Simulation summary

We ran an optimally tuned hybrid (PBE-based) on strontium aluminum oxide (SrAl2O4) (P21) and found that its tuned share of exact exchange at short range is 35.5 % and its spread of the Wannier function that it's tuned on is 0.96 Å². When Ag2SiF6 (C2/m) is calculated with r²SCAN+rVV10, the net moment is 0.00 μB per atom. We ran r²SCAN+U on the (121) face of bismuth chromium oxide (BiCrO3) (Pnma) (on: anion) and found that its adsorption energy of H on an anion is -0.78 eV. When the (001) face of stannite Ag2CdGeSe4 is calculated with r²SCAN+rVV10, the semilocal electron affinity is 4.84 eV and the semilocal ionisation energy is 5.11 eV. We ran DFT-r2SCAN on gadolinium bismuth sulfide (GdBiS3) (R3c) and found that its shear modulus is 20 GPa and its Young's modulus is 53 GPa. We ran RPA, on RPBE's structures on the (0001) surface of PrMg2Ni9 (R-3m) and found that its adsorption energy of CO in the RPA is -1.54 eV. When potassium hafnium bromide (K2HfBr6) (P21/c) is calculated with r²SCAN+rVV10, the bulk modulus is 15 GPa. We ran r²SCAN+rVV10 on mercury indium telluride (Hg2In2Te) (R-3m) and found that its energy of formation is -0.17 eV per atom. We ran DFT-r2SCAN on orthorhombic MgSiN2 and found that its density is 3.15 g/cm³, its energy above competing phases is -183 meV/atom and its cohesive energy is 5.36 eV/atom. Measurements on it find a density of 3.12 g/cm³ (X-ray density, X-ray powder diffraction). We ran r²SCAN+rVV10 on the (110) face of calcium thallium nitride (Ca3TlN) (Pm-3m) and found that its surface energy is 0.99 J/m². When a neutral O vacancy defect (Vac_O) in SrZnNi(PO4)2 (P-1) (O-rich) is calculated with r²SCAN+U, the defect formation energy is 4.74 eV. We ran r²SCAN+rVV10 on kesterite Cu2ZnSnSe4 and found that its density is 5.72 g/cm³, its energy above competing phases is 8 meV/atom and its cohesive energy is 3.49 eV/atom. In experiments on it, the density is 5.689 g/cm³ (tetragonal). We ran DFT-r2SCAN on the O interstitial (O_i) in NbNi9Sn2 intermetallic (P4/mmm) and found that its binding energy of one added O atom is 0.65 eV, its volume that one added O atom takes up is 10.4 Å³ and its change of the cell's net moment with one O atom added is 0.00 μB. When FeSn(BO3)2 (R-3) is calculated with DFT-HSE06, the computed least direct gap is 3.09 eV, the density is 4.92 g/cm³ and the energy above competing phases is -2 meV/atom. When RbSrBO3 (P63/mmc) is calculated with DFT-r2SCAN, the net moment is 0.00 μB per atom. When Ho3Cu3Sb4 (I-43d) is calculated with DFT-r2SCAN, the volume is 21.5 Å³ per atom. When Na5GeAs3 (P21/c) is calculated with DFT-r2SCAN, the computed least direct gap is 1.11 eV. When calcium cerium oxide (Ca2CeO4) (Pbam) is calculated with DFT-r2SCAN, the shear modulus is 55 GPa and the Young's modulus is 143 GPa. We ran DFT-r2SCAN on CaFe4Al8 (I4/mmm) and found that its net moment is 0.61 μB per atom. We ran DFT-r2SCAN on the Ga interstitial (Ga_i) in Mn5Si3-type Zr5Si3 (remark: with one Si atom pushed out of its site, with the framework broken) and found that its binding energy of one added Ga atom is 0.01 eV. When Hf3NbMn8 intermetallic (P3m1) (no spin) is calculated with DFT-r2SCAN, the energy of formation is 0.08 eV per atom. When the (100) face of calcium hafnium oxide (Ca4Hf4O11) (Pm) is calculated with DFT-r2SCAN, the surface energy is 1.37 J/m². We ran DFT-r2SCAN on the (100) face of CsAu3Ga2 intermetallic (Pnma) and found that its work function is 2.78 eV. When rock salt SnSe is calculated with r²SCAN+rVV10, the volume is 26.8 Å³ per atom. As measured, SnSe (Fm-3m) has a volume of 27.27 Å³/atom (diffraction).